DFT results

We ran DFT-PBE on open-framework Si (Si24) (-1.5% biaxial strain in the (100) plane) and found that its atomic volume is 21 Å³ per atom. As measured, unstrained Si (Fd-3m) has a volume of 20.02 Å³/atom (diffraction).